Simulation summary

| crystal | symmetry | case | method | mean atomic volume [A^3/atom] | measured |
|---|---|---|---|---|---|
| keatite (SiO2) | P43212, no. 96 | -1.5% uniaxial strain along [001] | non-SCC DFTB (tight binding) | 13.3 | unstrained SiO2 (P41212): volume = 13.34 Å³/atom (diffraction) |
| TaCu2 | Immm | - | BEEF-vdW | 14.3 | - |
| MnSn6 | Cmcm, no. 63 | at 2 GPa | DFT-r2SCAN | 24.6 | - |
| Bi2STe2 | Cm | - | DFT (LDA) | 29.4 | Bi2STe2 (R-3m): volume = 32.29 Å³/atom (diffraction) |
| Cd3Zn3S2Te4 | P3m1, no. 156 | - | DFT-r2SCAN | 28.6 | - |
| WTa3Te8 | P-6m2, no. 187 | at 2 GPa | rev-vdW-DF2 | 25.3 | - |
| ordered AlTe0.5Se0.5 | P-3m1, no. 164 | - | DFT (LDA) | 26.9 | - |
| Zr4CrN5 | R-3m, no. 166 | - | DFT-r2SCAN | 11.4 | - |
| ordered AgZnAl0.5Ga0.5Se3 | P1, no. 1 | - | r2SCAN+D3(BJ) | 23.7 | - |
| CsTaO3 | Pm-3m, no. 221 | - | DFT-PBEsol | 13.8 | - |
| Nb2Mo2CN3 | P3m1, no. 156 | +2.4% uniaxial strain along [0001] | DFT-r2SCAN | 10.8 | - |
| C5H5I3GaN | P21/c | - | DFT (LDA) | 16.9 | - |
| TaMoSi2C4 | P3m1 | at 6 GPa | vdW-DF3-opt1 | 11.5 | - |
| TaNi4Al5 | P4/mmm, no. 123 | - | PET-OMat-S (machine-learned potential) | 12.9 | - |
| Nb6MnMg | Pm-3, no. 200 | - | r2SCAN+SOC | 17.1 | - |
| ordered Sr0.5Ca0.5B2C2 | P4/nbm, no. 125 | - | DFT-r2SCAN | 11.2 | - |
| C14H30Cl2N4O8 | P1, no. 1 | at 4 GPa | PET-MAD-S 1.6+D3(BJ) (machine-learned potential) | 7.1 | C14H30Cl2N4O8 (P1) at ambient pressure: volume = 8.63 Å³/atom (293 K, diffraction) |
| Ni5GeAs | P4/mmm, no. 123 | - | HISS | 11.6 | - |
| CaYLi2Ga2 | P-3m1, no. 164 | - | DFT-r2SCAN | 22.5 | - |
| Fe6Co2MnNi | P4mm, no. 99 | P4mm order with 14% unlike pairs | DFT-PBEsol | 11.0 | - |
| C54 TiGe2 | - | - | SevenNet-0 (machine-learned potential) | 16.2 | volume = 15.97 Å³/atom (diffraction) |
| HgCdSTe | R3m | - | rev-vdW-DF2 | 31.3 | - |
| TiPd7 | Fm-3m, no. 225 | at 3 GPa | DFT-HSE06 | 14.6 | - |
| ScHf2As | Cmcm, no. 63 | - | r2SCAN+D3(BJ) | 20.2 | - |